Relaxed structures from a DFT study of Be on Sb's site in Sb2S3 (Pnma)

They can include metastable forms and reference structures, such as a clean host or a free molecule. Learned potentials proposed many of the starting structures, and made any amorphous part.

A periodic cell (BeS36Sb23, charge -1), relaxed in r2SCAN+rVV10 with forces of up to 0.16 eV/Å left:
60
Lattice="0 0 -11.2231 0 -11.4668 0 -11.522 0 0" pbc="T T T"
Sb -0.054 -10.255 -11.189
Sb -5.761 -6.956 -10.365
Sb -9.705 -6.873 -10.373
Sb -1.823 -6.87 -10.399
S -9.631 -1.463 -10.214
S -5.801 -1.463 -10.209
S -1.964 -1.465 -10.206
S -9.614 -9.209 -9.54
S -5.785 -9.235 -9.474
S -1.959 -9.201 -9.543
Sb -7.717 -2.583 -8.973
Sb -3.874 -2.582 -8.969
Sb -0.034 -2.588 -8.957
S -0.02 -6.297 -8.783
S -7.737 -6.276 -8.655
S -3.831 -6.277 -8.673
S -0.019 -0.542 -7.452
S -7.708 -0.558 -7.433
S -3.868 -0.562 -7.431
Sb -7.809 -8.308 -7.094
Sb -3.754 -8.313 -7.109
S -9.63 -3.458 -6.662
S -5.777 -3.464 -6.659
S -1.923 -3.459 -6.669
S -9.751 -7.178 -5.957
S -5.762 -7.23 -5.949
S -1.806 -7.182 -5.939
Be -0.025 -8.184 -5.831
Sb -9.618 -1.178 -5.706
Sb -5.793 -1.207 -5.659
Sb -1.951 -1.181 -5.709
Sb -7.683 -4.593 -4.904
Sb -3.853 -4.594 -4.896
Sb -0.004 -4.554 -4.908
S -0.032 -9.859 -4.69
S -7.757 -10.033 -4.58
S -3.848 -10.046 -4.592
S -7.695 -2.314 -3.939
S -3.863 -2.31 -3.942
S -0.016 -2.29 -3.893
Sb -2.034 -8.917 -3.26
Sb -5.796 -8.979 -3.215
Sb -9.535 -8.903 -3.203
S -9.597 -5.197 -3.147
S -5.769 -5.215 -3.145
S -1.94 -5.195 -3.143
S -9.666 -10.965 -1.801
S -5.79 -11.036 -1.82
S -1.923 -10.964 -1.806
Sb -1.927 -3.165 -1.65
Sb -9.587 -3.168 -1.649
Sb -5.761 -3.197 -1.597
S -7.665 -8.096 -1.119
S -3.936 -8.084 -1.098
S -0.029 -8.018 -1.021
S -11.515 -4.25 -0.405
S -7.672 -4.304 -0.356
S -3.84 -4.298 -0.356
Sb -7.764 -10.296 -0.017
Sb -3.849 -10.302 -0.031

A periodic cell (BeS36Sb23, charge -1), relaxed in r2SCAN+rVV10 with forces of up to 0.16 eV/Å left:
60
Lattice="0 0 -11.2231 0 -11.4668 0 -11.522 0 0" pbc="T T T"
Sb -7.793 -10.256 -11.156
Sb -5.761 -6.921 -10.452
Sb -9.596 -6.915 -10.434
Sb -1.876 -6.836 -10.442
S -5.775 -1.467 -10.174
S -1.948 -1.47 -10.181
S -9.622 -1.45 -10.168
S -9.61 -9.205 -9.502
S -5.77 -9.194 -9.511
S -1.718 -8.966 -9.156
Sb -7.698 -2.563 -8.915
Sb -3.861 -2.588 -8.925
Sb -0.028 -2.566 -8.924
S -7.704 -6.274 -8.668
S -11.466 -6.154 -8.7
S -3.902 -6.24 -8.697
Be -0.896 -7.643 -7.764
S -7.691 -0.558 -7.382
S -3.843 -0.569 -7.397
S -0.006 -0.554 -7.393
Sb -3.862 -8.286 -7.152
Sb -7.71 -8.238 -7.032
S -9.605 -3.488 -6.619
S -5.762 -3.476 -6.647
S -1.916 -3.481 -6.636
S -1.866 -7.292 -6.058
S -5.732 -7.168 -5.838
S -9.434 -7.191 -5.712
Sb -1.923 -1.202 -5.673
Sb -9.616 -1.219 -5.627
Sb -5.771 -1.228 -5.644
Sb -7.744 -4.645 -4.872
Sb -3.869 -4.603 -4.884
Sb -0.023 -4.622 -4.896
S -11.479 -10.078 -4.611
S -3.85 -10.041 -4.598
S -7.66 -10.105 -4.461
S -7.686 -2.324 -3.878
S -3.852 -2.334 -3.902
S -0.007 -2.347 -3.908
Sb -9.614 -8.838 -3.457
Sb -1.867 -9.02 -3.354
Sb -5.742 -8.947 -3.263
S -9.608 -5.2 -3.106
S -5.755 -5.243 -3.104
S -1.922 -5.236 -3.129
S -1.933 -10.97 -1.796
S -5.693 -10.984 -1.737
S -9.653 -10.917 -1.725
Sb -9.572 -3.152 -1.622
Sb -5.75 -3.218 -1.619
Sb -1.911 -3.202 -1.616
S -7.681 -8.041 -1.017
S -0.047 -7.984 -0.982
S -3.792 -8.022 -0.949
S -11.495 -4.264 -0.363
S -7.673 -4.287 -0.338
S -3.814 -4.311 -0.338
Sb -11.477 -10.269 -0.051
Sb -3.928 -10.312 -0.056

A periodic cell (BeS36Sb23, charge +1), relaxed in r2SCAN+rVV10 with forces of up to 0.15 eV/Å left:
60
Lattice="0 0 -11.2231 0 -11.4668 0 -11.522 0 0" pbc="T T T"
Sb -0.036 -10.319 -11.208
Sb -3.862 -10.284 -11.132
Sb -1.968 -6.931 -10.588
Sb -5.777 -6.856 -10.389
Sb -9.503 -6.969 -10.291
S -9.638 -1.477 -10.181
S -5.821 -1.444 -10.194
S -1.948 -1.442 -10.185
S -1.977 -9.208 -9.556
S -5.649 -9.155 -9.365
S -9.967 -8.979 -8.961
Sb -7.716 -2.559 -8.913
Sb -3.874 -2.495 -8.896
Sb -0.044 -2.533 -8.866
S -3.827 -6.251 -8.718
S -7.586 -6.271 -8.624
S -0.475 -6.128 -8.32
Sb -3.792 -8.396 -7.49
Be -10.812 -7.736 -7.454
S -7.706 -0.553 -7.376
S -3.876 -0.489 -7.375
S -0.018 -0.502 -7.378
Sb -7.634 -8.393 -7.082
S -1.198 -7.303 -6.763
S -9.619 -3.448 -6.628
S -5.765 -3.445 -6.627
S -1.937 -3.396 -6.643
S -9.5 -7.254 -5.956
S -5.641 -7.317 -5.926
Sb -9.622 -1.186 -5.632
Sb -5.801 -1.197 -5.611
Sb -1.921 -1.156 -5.629
Sb -7.72 -4.575 -4.899
Sb -3.877 -4.57 -4.884
Sb -0.013 -4.572 -4.868
S -7.711 -10.04 -4.622
S -0.055 -9.944 -4.581
S -3.839 -10.017 -4.435
S -7.708 -2.316 -3.882
S -3.858 -2.324 -3.873
S -0.031 -2.312 -3.874
Sb -5.787 -8.81 -3.466
Sb -9.661 -8.883 -3.428
Sb -1.897 -8.944 -3.13
S -1.928 -5.277 -3.14
S -9.616 -5.237 -3.137
S -5.765 -5.226 -3.144
S -9.607 -10.945 -1.818
S -5.896 -10.858 -1.755
S -1.877 -10.979 -1.69
Sb -9.621 -3.252 -1.563
Sb -1.911 -3.285 -1.581
Sb -5.764 -3.235 -1.584
S -3.875 -8.05 -1.02
S -11.485 -8.048 -0.96
S -7.836 -7.964 -0.713
S -7.679 -4.353 -0.316
S -0.003 -4.372 -0.299
S -3.845 -4.341 -0.307
Sb -7.742 -10.414 -0.164

A periodic cell (BeS36Sb23, charge +1), relaxed in HSE06:
60
Lattice="0 0 -11.2231 0 -11.4668 0 -11.522 0 0" pbc="T T T"
Sb -11.475 -10.18 -11.216
Sb -3.709 -10.224 -11.107
Sb -5.984 -6.846 -10.327
Sb -9.771 -6.837 -10.2
Sb -1.898 -6.813 -10.22
S -9.631 -1.463 -10.211
S -5.815 -1.415 -10.199
S -1.967 -1.41 -10.212
S -1.978 -9.197 -9.525
S -5.615 -9.105 -9.307
S -9.913 -8.956 -8.979
Sb -7.712 -2.507 -8.949
Sb -3.882 -2.462 -8.95
Sb -0.042 -2.49 -8.925
S -7.641 -6.233 -8.57
S -3.727 -6.226 -8.48
S -0.149 -6.205 -8.487
Sb -4.002 -8.385 -7.402
Be -10.937 -7.869 -7.409
S -7.712 -0.552 -7.385
S -3.868 -0.491 -7.391
S -0.012 -0.506 -7.42
Sb -7.67 -8.367 -7.116
S -9.632 -3.429 -6.651
S -1.93 -3.367 -6.661
S -5.762 -3.403 -6.638
S -0.891 -8.494 -6.087
S -9.497 -7.206 -5.977
S -5.72 -7.312 -5.926
Sb -9.619 -1.18 -5.693
Sb -1.936 -1.135 -5.711
Sb -5.795 -1.197 -5.611
Sb -7.697 -4.524 -4.92
Sb -3.884 -4.522 -4.915
Sb -0.012 -4.525 -4.907
S -0.074 -9.787 -4.712
S -7.767 -10.008 -4.63
S -3.897 -9.952 -4.31
S -7.696 -2.286 -3.938
S -3.858 -2.293 -3.933
S -0.024 -2.317 -3.9
Sb -9.59 -8.651 -3.615
Sb -5.889 -8.907 -3.297
S -9.605 -5.175 -3.191
S -5.756 -5.179 -3.186
S -1.947 -5.216 -3.181
Sb -2.176 -8.751 -2.934
S -9.67 -10.743 -1.881
S -5.959 -10.923 -1.786
S -1.802 -10.846 -1.671
Sb -1.928 -3.263 -1.626
Sb -9.603 -3.238 -1.603
Sb -5.746 -3.234 -1.597
S -3.857 -8.074 -1.092
S -11.469 -7.902 -0.835
S -7.748 -7.936 -0.685
S -11.518 -4.304 -0.364
S -7.65 -4.336 -0.353
Sb -7.785 -10.36 -0.254
S -3.84 -4.302 -0.335

A periodic cell (BeS36Sb23, net moment 1 μB), relaxed in HSE06 with forces of up to 0.13 eV/Å left:
60
Lattice="0 0 -11.2231 0 -11.4668 0 -11.522 0 0" pbc="T T T"
Sb -3.837 -10.196 -11.081
Sb -5.888 -6.976 -10.414
Sb -1.926 -6.838 -10.294
Sb -9.721 -6.844 -10.205
S -9.62 -1.476 -10.21
S -5.81 -1.456 -10.2
S -1.951 -1.456 -10.195
S -1.976 -9.193 -9.528
S -5.687 -9.213 -9.444
Sb -7.714 -2.541 -8.959
S -10 -8.919 -8.944
Sb -3.869 -2.517 -8.944
Sb -0.033 -2.524 -8.928
S -7.601 -6.268 -8.629
S -0.109 -6.079 -8.632
S -3.716 -6.33 -8.517
Be -11.072 -7.71 -7.432
S -7.706 -0.582 -7.39
S -3.869 -0.551 -7.397
S -0.005 -0.538 -7.405
Sb -3.661 -8.434 -7.227
Sb -7.654 -8.319 -7.106
S -1.928 -3.418 -6.683
S -9.619 -3.451 -6.641
S -5.765 -3.448 -6.642
S -1.288 -7.934 -6.16
S -9.573 -7.245 -5.994
S -5.625 -7.322 -5.885
Sb -9.62 -1.201 -5.684
Sb -1.93 -1.2 -5.694
Sb -5.798 -1.227 -5.634
Sb -7.727 -4.573 -4.943
Sb -3.908 -4.574 -4.918
Sb -0.025 -4.586 -4.902
S -7.751 -10.01 -4.606
S -0.098 -9.868 -4.58
S -3.853 -10.024 -4.368
S -7.692 -2.333 -3.947
S -3.854 -2.336 -3.943
S -0.026 -2.347 -3.93
Sb -9.645 -8.828 -3.447
Sb -5.824 -8.894 -3.331
S -9.612 -5.199 -3.191
S -5.761 -5.201 -3.183
S -1.934 -5.234 -3.182
Sb -2.005 -8.888 -3.05
S -5.9 -10.938 -1.776
S -9.621 -10.835 -1.834
S -1.801 -10.914 -1.675
Sb -1.921 -3.261 -1.647
Sb -9.592 -3.236 -1.627
Sb -5.746 -3.245 -1.616
S -3.882 -8.073 -1.049
S -11.474 -7.96 -0.9
S -7.735 -7.96 -0.792
S -11.508 -4.295 -0.39
S -7.663 -4.337 -0.381
S -3.829 -4.316 -0.361
Sb -7.688 -10.332 -0.199
Sb -11.512 -10.213 -0.007

A periodic cell (BeS36Sb23, charge -1), relaxed in HSE06:
60
Lattice="0 0 -11.2231 0 -11.4668 0 -11.522 0 0" pbc="T T T"
Sb -7.715 -10.271 -11.204
Sb -3.82 -10.265 -11.195
Sb -0.005 -10.259 -11.201
Sb -5.753 -6.965 -10.501
Sb -9.615 -6.922 -10.422
Sb -1.893 -6.919 -10.418
S -9.62 -1.474 -10.161
S -5.785 -1.475 -10.164
S -1.95 -1.475 -10.159
S -9.605 -9.18 -9.503
S -1.923 -9.181 -9.499
S -5.76 -9.147 -9.438
Sb -7.702 -2.551 -8.917
Sb -3.865 -2.553 -8.918
Sb -0.021 -2.554 -8.904
S -11.52 -6.246 -8.75
S -7.723 -6.248 -8.73
S -3.795 -6.246 -8.731
S -7.69 -0.578 -7.378
S -3.859 -0.579 -7.38
S -0.013 -0.569 -7.385
Sb -7.765 -8.214 -7.199
Sb -3.731 -8.212 -7.199
Be -11.509 -7.192 -6.965
S -9.608 -3.451 -6.624
S -5.766 -3.457 -6.616
S -1.922 -3.452 -6.626
S -5.749 -7.194 -5.968
S -9.743 -7.288 -5.935
S -1.756 -7.28 -5.939
Sb -9.621 -1.203 -5.657
Sb -1.934 -1.203 -5.662
Sb -5.778 -1.215 -5.635
Sb -7.68 -4.587 -4.896
Sb -3.837 -4.585 -4.89
Sb -11.518 -4.563 -4.849
S -7.719 -10.034 -4.567
S -3.842 -10.031 -4.572
S -0.013 -10.179 -4.478
S -7.687 -2.338 -3.917
S -3.847 -2.335 -3.918
S -0.005 -2.308 -3.897
Sb -9.659 -9.005 -3.326
Sb -5.784 -9.003 -3.269
Sb -1.901 -9.012 -3.325
S -5.758 -5.201 -3.15
S -9.599 -5.193 -3.141
S -1.916 -5.193 -3.14
S -5.769 -10.95 -1.742
S -9.578 -10.935 -1.71
S -1.955 -10.935 -1.706
Sb -9.583 -3.207 -1.62
Sb -5.746 -3.223 -1.619
Sb -1.909 -3.207 -1.618
S -7.652 -8.04 -0.982
S -3.874 -8.037 -0.981
S -0.003 -8.05 -0.995
S -11.506 -4.268 -0.373
S -7.665 -4.29 -0.365
S -3.824 -4.292 -0.363

A periodic cell (BeS36Sb23, charge +1), relaxed in DD-RSH-CAM:
60
Lattice="0 0 -11.2231 0 -11.4668 0 -11.522 0 0" pbc="T T T"
Sb -11.48 -10.182 -11.208
Sb -3.729 -10.225 -11.118
Sb -5.955 -6.848 -10.316
Sb -9.746 -6.838 -10.194
Sb -1.89 -6.823 -10.235
S -9.633 -1.46 -10.213
S -5.817 -1.41 -10.206
S -1.964 -1.409 -10.213
S -1.98 -9.205 -9.526
S -5.624 -9.122 -9.309
S -9.911 -8.961 -8.981
Sb -7.714 -2.509 -8.953
Sb -3.883 -2.467 -8.956
Sb -0.04 -2.495 -8.92
S -7.637 -6.234 -8.561
S -3.738 -6.237 -8.487
S -0.14 -6.206 -8.489
Sb -3.994 -8.407 -7.408
Be -10.934 -7.86 -7.413
S -7.713 -0.549 -7.387
S -3.868 -0.494 -7.392
S -0.012 -0.504 -7.421
Sb -7.673 -8.375 -7.112
S -1.931 -3.374 -6.67
S -9.63 -3.432 -6.65
S -5.762 -3.406 -6.64
S -0.9 -8.467 -6.089
S -9.501 -7.211 -5.97
S -5.715 -7.32 -5.922
Sb -9.617 -1.179 -5.691
Sb -1.933 -1.144 -5.708
Sb -5.796 -1.192 -5.616
Sb -7.693 -4.527 -4.92
Sb -3.88 -4.524 -4.919
Sb -0.014 -4.526 -4.91
S -0.111 -9.766 -4.714
S -7.774 -10.003 -4.62
S -3.887 -9.953 -4.321
S -7.699 -2.284 -3.939
S -3.858 -2.29 -3.935
S -0.023 -2.314 -3.897
Sb -9.601 -8.652 -3.593
Sb -5.874 -8.89 -3.31
S -9.608 -5.175 -3.189
S -5.754 -5.18 -3.184
S -1.947 -5.218 -3.177
Sb -2.164 -8.75 -2.938
S -9.677 -10.751 -1.885
S -5.957 -10.901 -1.782
S -1.804 -10.849 -1.673
Sb -1.926 -3.259 -1.625
Sb -9.599 -3.232 -1.6
Sb -5.75 -3.227 -1.596
S -3.867 -8.062 -1.081
S -11.478 -7.9 -0.833
S -7.735 -7.934 -0.692
S -11.516 -4.308 -0.36
S -7.649 -4.336 -0.346
S -3.844 -4.304 -0.333
Sb -7.794 -10.356 -0.247

A periodic cell (BeS36Sb23, net moment 1 μB), relaxed in DD-RSH-CAM:
60
Lattice="0 0 -11.2231 0 -11.4668 0 -11.522 0 0" pbc="T T T"
Sb -11.504 -10.215 -11.207
Sb -3.836 -10.205 -11.094
Sb -5.848 -6.966 -10.402
Sb -1.914 -6.848 -10.327
Sb -9.696 -6.842 -10.208
S -9.628 -1.472 -10.209
S -1.955 -1.456 -10.196
S -5.815 -1.449 -10.204
S -1.969 -9.192 -9.522
S -5.702 -9.216 -9.446
S -9.99 -8.921 -8.951
Sb -7.719 -2.541 -8.961
Sb -3.875 -2.521 -8.946
Sb -0.036 -2.531 -8.926
S -7.603 -6.264 -8.624
S -0.106 -6.079 -8.635
S -3.73 -6.333 -8.541
Be -11.076 -7.699 -7.436
S -7.71 -0.579 -7.39
S -3.872 -0.551 -7.397
S -0.01 -0.54 -7.405
Sb -3.648 -8.439 -7.235
Sb -7.663 -8.316 -7.102
S -1.933 -3.427 -6.69
S -9.624 -3.456 -6.64
S -5.767 -3.454 -6.643
S -1.3 -7.895 -6.171
S -9.592 -7.25 -5.99
S -5.623 -7.315 -5.881
Sb -9.624 -1.203 -5.679
Sb -1.933 -1.207 -5.694
Sb -5.801 -1.225 -5.639
Sb -7.722 -4.581 -4.942
Sb -3.903 -4.577 -4.922
Sb -0.025 -4.591 -4.908
S -7.748 -10.009 -4.597
S -0.102 -9.884 -4.57
S -3.843 -10.019 -4.386
S -7.699 -2.335 -3.947
S -3.86 -2.335 -3.943
S -0.026 -2.348 -3.928
Sb -5.813 -8.876 -3.355
Sb -9.647 -8.842 -3.412
S -9.617 -5.203 -3.191
S -5.763 -5.202 -3.184
S -1.937 -5.243 -3.179
Sb -1.99 -8.892 -3.056
S -5.887 -10.908 -1.768
S -9.619 -10.85 -1.821
S -1.811 -10.916 -1.663
Sb -1.923 -3.262 -1.653
Sb -9.595 -3.232 -1.63
Sb -5.75 -3.241 -1.618
S -3.878 -8.061 -1.036
S -11.479 -7.964 -0.906
S -7.733 -7.962 -0.796
S -11.513 -4.299 -0.388
S -7.668 -4.336 -0.377
S -3.833 -4.32 -0.36
Sb -7.675 -10.325 -0.167

A periodic cell (BeS36Sb23, charge -1), relaxed in DD-RSH-CAM:
60
Lattice="0 0 -11.2231 0 -11.4668 0 -11.522 0 0" pbc="T T T"
Sb -7.715 -10.274 -11.202
Sb -3.821 -10.267 -11.193
Sb -0.005 -10.261 -11.2
Sb -5.753 -6.963 -10.501
Sb -9.614 -6.921 -10.424
Sb -1.894 -6.918 -10.42
S -9.621 -1.472 -10.165
S -5.786 -1.473 -10.168
S -1.951 -1.473 -10.162
S -9.605 -9.182 -9.502
S -1.923 -9.182 -9.497
S -5.76 -9.149 -9.436
Sb -7.703 -2.554 -8.919
Sb -3.865 -2.557 -8.919
Sb -0.022 -2.557 -8.905
S -11.52 -6.242 -8.747
S -7.723 -6.246 -8.728
S -3.795 -6.243 -8.729
S -7.691 -0.576 -7.38
S -3.859 -0.577 -7.382
S -0.013 -0.567 -7.388
Sb -7.765 -8.218 -7.2
Sb -3.729 -8.215 -7.199
Be -11.509 -7.192 -6.963
S -9.608 -3.453 -6.625
S -5.766 -3.459 -6.617
S -1.921 -3.455 -6.627
S -5.749 -7.195 -5.965
S -9.744 -7.287 -5.93
S -1.754 -7.279 -5.934
Sb -9.621 -1.201 -5.656
Sb -1.934 -1.201 -5.662
Sb -5.778 -1.213 -5.635
Sb -11.518 -4.564 -4.85
Sb -7.679 -4.588 -4.896
Sb -3.837 -4.587 -4.891
S -7.72 -10.035 -4.572
S -3.842 -10.031 -4.578
S -0.013 -10.183 -4.482
S -7.688 -2.335 -3.916
S -3.847 -2.332 -3.917
S -0.005 -2.305 -3.896
Sb -9.661 -9.004 -3.327
Sb -5.785 -9 -3.271
Sb -1.901 -9.011 -3.327
S -9.599 -5.195 -3.139
S -5.758 -5.203 -3.148
S -1.915 -5.195 -3.138
S -5.769 -10.952 -1.743
S -9.578 -10.938 -1.711
S -1.955 -10.937 -1.707
Sb -9.583 -3.204 -1.619
Sb -5.745 -3.22 -1.617
Sb -1.908 -3.204 -1.616
S -7.652 -8.038 -0.982
S -3.873 -8.035 -0.982
S -0.003 -8.048 -0.997
S -11.505 -4.27 -0.369
S -7.664 -4.292 -0.361
S -3.823 -4.294 -0.359
